Calculated properties

KSbSeTe in R3m, rhombohedral by r2SCAN (remark: doubtful) => hole conductivity effective mass (directional harmonic mean) 1.121 m0
ordered In0.5Ga0.5N in Pmc21, orthorhombic by TPSS => hole conductivity effective mass (directional harmonic mean) 0.129 m0
MgZn5S6 in C222, orthorhombic, in the unit cell of MgCd5S6 by PBEsol => hole conductivity effective mass (directional harmonic mean) 0.352 m0, shear modulus (VRH average) 25.08 GPa, polycrystalline Young's modulus (Hill) 56.39 GPa, isotropic Poisson ratio (VRH) 0.124, polycrystalline longitudinal sound velocity 4.354 km s⁻¹
Li3AuI4 in Amm2 by r2SCAN => hole conductivity effective mass (directional harmonic mean) 0.718 m0
C2H8ClNOGe in P-1, triclinic, at p = 1.5 GPa by r2SCAN+D3(BJ) => hole conductivity effective mass (directional harmonic mean) 2.687 m0
CaZn7O8 in P3m1, trigonal by MS0 => hole conductivity effective mass (directional harmonic mean) 0.663 m0
Cu2O in Pn-3m, +4.5% shear strain between [110] and [001] by r2SCAN => hole conductivity effective mass (directional harmonic mean) 0.429 m0, E_strain 0.541 meV per atom, τ 0.309 GPa [experiment: unstrained Cu2O (cuprite, Pn-3m): hole mass 0.58 m_e]
Hg3Bi2S2Cl8 in C2/m by rev-vdW-DF2 (remark: doubtful) => hole conductivity effective mass (directional harmonic mean) 3.281 m0
CsLi2Br3 in P-4m2 by r2SCAN-L (remark: doubtful) => hole conductivity effective mass (directional harmonic mean) 1.839 m0
GeS2 in P21/c, monoclinic by LDA => hole conductivity effective mass (directional harmonic mean) 1.602 m0
C10H6Cl2N2S2 in P-1, at 3 GPa by optB88-vdW => hole conductivity effective mass (directional harmonic mean) 3.738 m0
CsHgInF6 in P312 by OFR2 (remark: doubtful) => hole conductivity effective mass (directional harmonic mean) 7.839 m0
Mo4SSe3Te4 in Cm, monoclinic, under +2.4% shear between [010] and [100] by revTPSS => hole conductivity effective mass (directional harmonic mean) 1.713 m0
Y2MoO6 in Ccce, orthorhombic by r2SCAN (remark: doubtful) => hole conductivity effective mass (directional harmonic mean) 1.607 m0
NaScAg2Cl6 in R3, rhombohedral, at p = 6 GPa by HSE06 (remark: doubtful: two programs disagree under PBEsol) => hole conductivity effective mass (directional harmonic mean) 4.501 m0
CS2 in Pbcn, orthorhombic by r2SCAN+D3(BJ) => hole conductivity effective mass (directional harmonic mean) 1.199 m0
In2AlB2N5 in R3m by PBEsol (remark: doubtful) => hole conductivity effective mass (directional harmonic mean) 0.479 m0
CaMoSe4 in I41/a by rMS-RPBEl => hole conductivity effective mass (directional harmonic mean) 0.945 m0
C8H10N14O4 in P-1, +2% biaxial strain in the (001) plane by r2SCAN+D3(BJ) => hole conductivity effective mass (directional harmonic mean) 2.093 m0, E_strain 0.682 meV per atom, average in-plane stress (tensile positive) 0.510 GPa
Ge4SPoTe2 in Fmm2, orthorhombic by r2SCAN (remark: doubtful) => hole conductivity effective mass (directional harmonic mean) 0.140 m0
SrCu3Ge4O12 in Im-3, cubic by AM05 (remark: doubtful) => hole conductivity effective mass (directional harmonic mean) 4.600 m0
W3CrO12 in Cm, monoclinic by r2SCAN (remark: doubtful: the cells may differ in a second way, such as a distortion that only some of them made, so their differences needn't come from the stated change) => hole conductivity effective mass (directional harmonic mean) 1.761 m0
As2TeO6 in Cmce, orthorhombic by PBEsol => hole conductivity effective mass (directional harmonic mean) 3.109 m0, median of the energy distribution of optical transitions 6.808 eV
CsO2Cl in Cmcm, orthorhombic, (100) biaxial strain, ε∥ = +3%, ε⊥ = 0 by mTASK => hole conductivity effective mass (directional harmonic mean) 3.342 m0